Simulation summary

[SevenNet-0+D3(BJ) (machine-learned potential)] MgCdGa4O8 (F-43m, cubic): V/N = 11 Å3/atom
[PBEsol] double perovskite Rb2KScF6 (Fm-3m, cubic): V/N = 18 Å3/atom; vs measured: volume 18.34 Å³/atom (300 K, diffraction)
[PBE] MgCd2O3 (P-3m1, trigonal), biaxial ε∥ = -2%, (0001) plane: V/N = 12 Å3/atom
[PBEsol] Ba2TiMoO6 (P4/mmm, tetragonal): V/N = 13 Å3/atom
[r2SCAN] V2GeO4F2 (Pnma, orthorhombic), biaxial ε∥ = +1%, (100) plane: V/N = 11 Å3/atom; vs measured: unstrained V2GeO4F2 (Pnma): volume 11.33 Å³/atom (diffraction)
[PBEsol] B5AlSb6 (Cm, monoclinic): V/N = 20 Å3/atom
[RPBE] YMnSi (P4/nmm, tetragonal): V/N = 19 Å3/atom
[PBEsol] Mn3CoCu2Al6 (P4/mmm), at 10 GPa: V/N = 12 Å3/atom